Computed values

## InN (P3m1, #156)
r2SCAN meta-GGA results
mean atomic volume: 14 Å3/atom
measured: InN (P63mc): volume 15.39 Å³/atom (diffraction)

## K2MoO2F4 (Cm, #8)
r²SCAN+rVV10 results
mean atomic volume: 15 Å3/atom

## Co3Ge (Fm-3m, #225)
r2SCAN meta-GGA results
mean atomic volume: 11 Å3/atom

## V2SiS4 (Fd-3m, #227)
r²SCAN+rVV10 results
mean atomic volume: 17 Å3/atom

## CoAl5(BO3)6 (P-3, #147)
r2SCAN meta-GGA results
mean atomic volume: 8 Å3/atom

## SiAs (C2/m, #12), nonmagnetic calculation
r²SCAN+rVV10 results
mean atomic volume: 23 Å3/atom

## AlB2 (P6/mmm, #191)
r2SCAN meta-GGA results
mean atomic volume: 8 Å3/atom

## PbNb2O6 (Pbcn, #60)
HSE06 hybrid DFT results
mean atomic volume: 14 Å3/atom
measured: PbNb2O6 (R3m): volume 13.62 Å³/atom (diffraction)

## graftonite Fe3(PO4)2
r²SCAN+U results
mean atomic volume: 12 Å3/atom
measured: volume 11.57 Å³/atom (diffraction)

## TiNb5SnTe (Fmmm, #69)
r²SCAN+rVV10 results
mean atomic volume: 18 Å3/atom

## Cu3MoO6 (Pa-3)
r²SCAN+U results
mean atomic volume: 12 Å3/atom

## CoNi4Be8 (P2/m, #10)
r2SCAN meta-GGA results
mean atomic volume: 9 Å3/atom

## Ni2Nb3SbO12 (Cmm2, #35)
r²SCAN+U results
mean atomic volume: 11 Å3/atom

## Cu2SnSiS4 (P31)
HSE06 hybrid DFT results
mean atomic volume: 20 Å3/atom

## Cu6HfTaTe7I (R3m)
r²SCAN+rVV10 results
mean atomic volume: 26 Å3/atom

## LiW2O4I2Br3 (C2/c, #15)
r²SCAN+rVV10 results
mean atomic volume: 24 Å3/atom

## CaCo2GeO6 (R-3, #148)
r²SCAN+rVV10 results
mean atomic volume: 11 Å3/atom

## MgCd5Si6P12 (P1, #1)
HSEsol results
mean atomic volume: 21 Å3/atom

## ordered NiGa0.5Al0.5 (Fm-3m, #225)
r2SCAN meta-GGA results
mean atomic volume: 12 Å3/atom

## PaNbO5 (Pbcm, #57)
r2SCAN meta-GGA results
mean atomic volume: 14 Å3/atom

## Cs2KNi3RhTe6 (R-3m, #166)
r²SCAN+rVV10 results
mean atomic volume: 30 Å3/atom

## Sr2AlWO6 (Fm-3m, #225)
r2SCAN meta-GGA results
mean atomic volume: 12 Å3/atom

## W5Ge3 (I4/mcm, #140)
DFT (PBEsol) results
mean atomic volume: 15 Å3/atom

## Sc2AsSe (P4/mmm, #123)
r2SCAN meta-GGA results
mean atomic volume: 20 Å3/atom

## In3Ir4Sb3Te6 (R3, #146)
r2SCAN meta-GGA results
mean atomic volume: 26 Å3/atom

## LuS2 (C2/m, #12)
r2SCAN meta-GGA results
mean atomic volume: 24 Å3/atom

## V5MoGeSi (Pmm2, #25)
r2SCAN meta-GGA results
mean atomic volume: 13 Å3/atom

## ZnTa2O6 (P42/nmc, #137)
r²SCANh results
mean atomic volume: 12 Å3/atom
measured: ZnTa2O6 (Pbcn): volume 11.32 Å³/atom (diffraction)

## CdSiSb2 (I-42d, #122)
r2SCAN meta-GGA results
mean atomic volume: 30 Å3/atom

## CaBi2Te4 (R-3m)
r²SCANh results
mean atomic volume: 36 Å3/atom

## Ba2Gd2O5 (P4mm, #99)
r2SCAN meta-GGA results
mean atomic volume: 19 Å3/atom

## Fe2CoNi (Pmmm)
r2SCAN meta-GGA results
mean atomic volume: 11 Å3/atom